r²SCAN gives AlB2-type B<sub>2</sub>Sc a lattice constant a of 3.143 Å and a lattice constant c of 3.525 Å. When it is measured, a = 3.146, c = 3.518 Å (hexagonal).

r²SCAN gives Au<sub>3</sub>Ca<sub>2</sub>Ga<sub>4</sub>Pd [C222] a lattice constant a of 6.038 Å, a lattice constant b of 6.086 Å and a lattice constant c of 10.79 Å.

r²SCAN gives AgFr<sub>3</sub>K<sub>2</sub>Sb<sub>2</sub> [R-3m] a lattice constant a of 6.350 Å and a lattice constant c of 29.78 Å.

r²SCAN gives PdPt<sub>14</sub>Ru [P4/mmm] a lattice constant a of 5.546 Å and a lattice constant c of 7.874 Å.

r²SCAN gives S<sub>5</sub>Sc<sub>5</sub>Se [P-1] a lattice constant a of 5.249 Å, a lattice constant b of 6.403 Å, a lattice constant c of 7.417 Å, a density of 3.568 g/cm³, a mean distance to the nearest neighbour of 2.574 Å and a shortest distance between two atoms of 2.531 Å.

r²SCAN gives the P<sub>In</sub> defect in CuAu-ordered CuInS<sub>2</sub> (1 in 8) a lattice constant a of 3.914 Å, a lattice constant c of 5.499 Å, a mean distance from the doped site to its 4 nearest neighbours of 2.431 Å and a change in volume per atom of -0.744 %.

r²SCAN predicts that AuPdSb<sub>2</sub>Sn<sub>6</sub> [C2] has a lattice constant a of 12.02 Å, a lattice constant b of 6.425 Å, a lattice constant c of 6.596 Å, a density of 8.295 g/cm³, a mean distance to the nearest neighbour of 2.782 Å and a β of the conventional cell of 98.36 °.

r²SCAN predicts that the W<sub>Co</sub> defect in A15 CoV<sub>3</sub> (1 in 8) has a lattice constant a of 4.646 Å, a mean distance from the doped site to its 12 nearest neighbours of 2.641 Å and a change in volume per atom of 1.976 %.

GGA-PBEsol gives AlSb [Cm] a lattice constant a of 13.23 Å, a lattice constant b of 3.156 Å, a lattice constant c of 7.428 Å, a density of 5.072 g/cm³, a mean distance to the nearest neighbour of 2.749 Å and a β of the conventional cell of 109.6 °. Measurements on AlSb (sphalerite, F-43m) find a density of 4.218 g/cm³.

GGA-PBEsol gives the La<sub>Eu</sub> defect in Ag<sub>5</sub>Eu [P6/mmm] (1 in 6) a lattice constant a of 5.550 Å, a lattice constant c of 4.581 Å, a mean distance from the doped site to its 18 nearest neighbours of 3.465 Å and a change in volume per atom of 0.047 %.

GGA-PBEsol gives a slab cut parallel to the (0001) plane of Ba (about 14 Å thick) a lattice constant a of 4.348 Å, a mean distance to the nearest neighbour of 4.311 Å and a height between the outermost atoms of 10.54 Å.

r²SCAN predicts that AuLaO<sub>3</sub> [P2<sub>1</sub>/m] has a lattice constant a of 3.971 Å, a lattice constant b of 6.595 Å and a lattice constant c of 6.221 Å.

r²SCAN predicts that Y substituting for W in W2B [I4/mcm] (1 in 16) has a lattice constant a of 5.603 Å, a lattice constant c of 4.817 Å, a mean distance from the doped site to its 15 nearest neighbours of 2.845 Å and a change in volume per atom of 2.738 %.

r²SCAN predicts that Sc substituting for Ge in Y5Ge3 [P63/mcm] (16.7% Sc) has a lattice constant a of 8.624 Å, a lattice constant c of 6.394 Å and a change in volume per atom of 3.034 %.

r²SCAN predicts that the Cl<sub>Se</sub> defect (next to 4 Cd) in ordered Cd<sub>0.75</sub>Zn<sub>0.25</sub>S<sub>0.5</sub>Se<sub>0.5</sub> [P3m1] (1 in 8) has a lattice constant a of 4.154 Å, a lattice constant c of 13.86 Å, a mean distance from the doped site to its 4 nearest neighbours of 2.765 Å and a change in volume per atom of 1.100 %.

r²SCAN predicts that the Sb<sub>Cr</sub> defect in CrMoNb<sub>6</sub> [I4/mmm] (1 in 4) has a lattice constant a of 4.589 Å, a lattice constant c of 13.05 Å, a mean distance from the doped site to its 8 nearest neighbours of 2.873 Å and a change in volume per atom of 1.912 %.

r2SCAN+D3(BJ) predicts that beta-V2O5 [P21/m] has a lattice constant a of 6.267 Å, a lattice constant b of 3.535 Å and a lattice constant c of 7.088 Å. In the lab, it shows a = 7.102, b = 3.567, c = 6.274 Å (powder X-ray diffraction, on the paper's own axes).

r²SCAN predicts that Pd substituting for Au in Mg4AuZn3 [R-3m] (1 in 4) has a lattice constant a of 4.603 Å, a lattice constant c of 22.48 Å, a mean distance from the doped site to its 8 nearest neighbours of 2.776 Å and a change in volume per atom of -0.790 %.

GGA-PBEsol gives MnFe6Ge [P-6m2] (remark: doubtful) a lattice constant a of 4.962 Å and a lattice constant c of 4.006 Å.

r²SCAN predicts that the Bi<sub>Pb</sub> defect in F<sub>3</sub>FrPb [R3c] (1 in 6) has a lattice constant a of 6.936 Å, a lattice constant c of 16.27 Å, a mean distance from the doped site to its 6 nearest neighbours of 2.413 Å and a change in volume per atom of -0.318 %.

r²SCAN gives AuNSr<sub>6</sub> [C2/m] a lattice constant a of 7.332 Å, a lattice constant b of 12.67 Å and a lattice constant c of 7.161 Å.

r²SCAN gives the As<sub>Se</sub> defect (site 1 of 2) in ordered CdS<sub>0.25</sub>Se<sub>0.75</sub> [Pmn2<sub>1</sub>] (1 in 12) a lattice constant a of 8.606 Å, a lattice constant b of 7.376 Å, a lattice constant c of 7.036 Å, a mean distance from the doped site to its 4 nearest neighbours of 2.598 Å and a change in volume per atom of -0.136 %.

r²SCAN gives Al<sub>5</sub>AsN<sub>4</sub> [Cm] a lattice constant a of 5.538 Å, a lattice constant b of 16.78 Å and a lattice constant c of 3.195 Å.

r²SCAN gives CoPt<sub>2</sub>W [I4/mmm] a lattice constant a of 3.800 Å and a lattice constant c of 7.863 Å.

r²SCAN predicts that Al<sub>4</sub>CuRuW<sub>2</sub> [Pmm2] has a lattice constant a of 2.935 Å, a lattice constant b of 4.345 Å and a lattice constant c of 8.923 Å.

r²SCAN gives Ta substituting for Ti (next to 4 Al and 8 Co) in Ti2NbCo6Al3 [Pmm2] (1 in 8) a lattice constant a of 3.755 Å, a lattice constant b of 3.911 Å, a lattice constant c of 10.25 Å, a mean distance from the doped site to its 12 nearest neighbours of 2.583 Å and a change in volume per atom of 0.587 %.

r²SCAN gives In5Ga2AsSb6 [Cm] a lattice constant a of 19.60 Å, a lattice constant b of 4.507 Å, a lattice constant c of 11.03 Å and a β of the conventional cell of 111.8 °.

HSE gives ordered MgSn<sub>0.5</sub>Si<sub>0.5</sub>N<sub>2</sub> [I-42m] a lattice constant a of 4.499 Å and a lattice constant c of 9.483 Å.

HSE predicts that ζ-Nb<sub>2</sub>O<sub>5</sub> has a lattice constant a of 12.74 Å, a lattice constant b of 4.890 Å, a lattice constant c of 5.577 Å and a β of the conventional cell of 104.1 °. As measured, Nb2O5 (C2/c) has a = 12.73 Å (crystal structure determination, on the paper's own axes).

r²SCAN gives the As<sub>Te</sub> defect in ordered Mg<sub>0.5</sub>Cd<sub>0.25</sub>Hg<sub>0.25</sub>Te [I-4] (1 in 16) a lattice constant a of 6.489 Å, a lattice constant c of 12.96 Å, a mean distance from the doped site to its 4 nearest neighbours of 2.588 Å and a change in volume per atom of -1.377 %.

r²SCAN predicts that Co<sub>3</sub>Mo<sub>2</sub>Si<sub>4</sub> [Imm2] has a lattice constant a of 3.846 Å, a lattice constant b of 11.59 Å, a lattice constant c of 5.466 Å, a density of 6.556 g/cm³, a mean distance to the nearest neighbour of 2.340 Å and a shortest distance between two atoms of 2.322 Å.

r²SCAN predicts that the O<sub>N</sub> defect (next to 6 Ta) in ordered TaW<sub>0.5</sub>Mo<sub>0.5</sub>N<sub>2</sub> [P3m1] (1 in 16) has a lattice constant a of 2.878 Å, a lattice constant c of 11.66 Å, a mean distance from the doped site to its 6 nearest neighbours of 2.260 Å and a change in volume per atom of 0.121 %.